DFT results

Crystal & Symmetry & System & Method & Result & expt. \\
\hline
TiHf$_{3}$O$_{8}$ & Pmm2, orthorhombic & - & GGA-PBE & mass per unit volume 8.920 g/cm^3; mean distance to the closest neighbouring atom 1.997 angstrom; a-axis lattice constant 3.531 angstrom; b 7.132 angstrom; unit-cell parameter c 5.258 angstrom; mean distance between the titanium site and the 4 closest atoms 1.948 angstrom & - \\
LiNaSi$_{2}$ & C2/c, monoclinic & - & GGA-PBE & mass per unit volume 1.375 g/cm^3; mean distance to the closest neighbouring atom 2.509 angstrom; a-axis lattice constant 7.830 angstrom; b 6.678 angstrom; unit-cell parameter c 8.477 angstrom; cell angle beta (conventional cell) 110.2 deg & - \\
Mg4As2S & P-6m2 & - & GGA-PBEsol & mass per unit volume 2.550 g/cm^3; mean distance to the closest neighbouring atom 2.500 angstrom; a-axis lattice constant 4.442 angstrom; unit-cell parameter c 10.63 angstrom; mean distance between the sulfur site and the 5 closest atoms 2.553 angstrom & - \\
manganese selenide & R$\bar{3}$m, rhombohedral & - & GGA-PBE & mass per unit volume 5.655 g/cm^3; mean distance to the closest neighbouring atom 2.699 angstrom; a-axis lattice constant 3.823 angstrom; unit-cell parameter c 9.321 angstrom; mean distance between the selenium site and the 6 closest atoms 2.699 angstrom & MnSe (Fm-3m): density = 5.45 g/cm³ \\
YAlN2 & R-3m & - & GGA-PBEsol & mass per unit volume 5.288 g/cm^3; mean distance to the closest neighbouring atom 2.219 angstrom; a-axis lattice constant 3.180 angstrom; unit-cell parameter c 30.95 angstrom; mean distance between the yttrium site and the 6 closest atoms 2.341 angstrom & - \\
V$_{3}$Mn$_{3}$YGe$_{6}$ & P6mm, hexagonal & - & GGA-PBEsol & mass per unit volume 7.427 g/cm^3; mean distance to the closest neighbouring atom 2.534 angstrom; a-axis lattice constant 5.153 angstrom; unit-cell parameter c 8.190 angstrom; mean distance between the vanadium site and the 10 closest atoms 2.600 angstrom & - \\
titanium(III) oxide & R$\bar{3}$m, rhombohedral & - & GGA-PBE & mass per unit volume 2.027 g/cm^3; mean distance to the closest neighbouring atom 1.819 angstrom; a-axis lattice constant 6.201 angstrom; unit-cell parameter c 10.61 angstrom; mean distance between the titanium site and the 3 closest atoms 1.819 angstrom & Ti2O3 (corundum, R-3c): density = 4.49 g/cm³ \\
Sc$_{4}$CN$_{3}$ & Pm$\bar{3}$m, cubic & - & GGA-PBEsol & mass per unit volume 4.243 g/cm^3; mean distance to the closest neighbouring atom 2.253 angstrom; a-axis lattice constant 4.506 angstrom; mean distance between the scandium site and the 6 closest atoms 2.253 angstrom & - \\
ZrSiC$_{2}$ & P3m1, trigonal & P3m1-ordered, unlike-pair fraction 25% & GGA-PBEsol & mass per unit volume 4.515 g/cm^3; mean distance to the closest neighbouring atom 1.979 angstrom; a-axis lattice constant 3.322 angstrom; unit-cell parameter c 22.06 angstrom & - \\
Ge$_{2}$Sc$_{2}$Te$_{5}$ & P$\bar{3}$m1, trigonal & P$\bar{3}$m1-ordered, unlike-pair fraction 14% & rev-vdW-DF2 & mass per unit volume 5.632 g/cm^3; mean distance to the closest neighbouring atom 2.845 angstrom; a-axis lattice constant 4.101 angstrom; unit-cell parameter c 35.35 angstrom & - \\
iridium & - & - & GGA-PBE & mass per unit volume 21.98 g/cm^3; mean distance to the closest neighbouring atom 2.739 angstrom; a-axis lattice constant 3.873 angstrom; mean distance between the iridium site and the 12 closest atoms 2.739 angstrom & density = 22.65 g/cm³ (native iridium), a = 3.831 Å (fcc) \\
FeB-type hafnium monosilicide & - & - & GGA-PBE & mass per unit volume 10.00 g/cm^3; mean distance to the closest neighbouring atom 2.591 angstrom; a-axis lattice constant 6.895 angstrom; b 3.793 angstrom; unit-cell parameter c 5.246 angstrom; mean distance between the hafnium site and the 7 closest atoms 2.758 angstrom & density = 10.28 g/cm³ (X-ray), a = 6.889, b = 3.772, c = 5.223 Å (diffraction, on the paper's own axes) \\